Experiment gives BaSe (Fm-3m) at ambient pressure a volume of 35.94 Å³/atom (diffraction).
Q: What does PET-MAD-S 1.6+D3(BJ) (machine-learned potential) give for rock salt BaSe (space group Fm-3m) (under 1.5 GPa pressure)?
A: The volume is 34.8 Å³ per atom.

Task: estimate the PET-OMAD-S (machine-learned potential) result for In3GaSb2P2 (space group Cmm2) (under 2 GPa pressure).
Answer: volume 27.3 Å³ per atom

Task: estimate the PET-OMAD-S+D3(BJ) (machine-learned potential) result for CsPbCl2Br (space group P4/mmm) (-1.2% biaxial strain in the (100) plane).
Answer: volume 35.0 Å³ per atom

Task: estimate the PBE+D3(BJ) result for Bi2Te2Se (space group R-3m) (-1.5% biaxial strain parallel to (0001)).
Answer: volume 31.3 Å³ per atom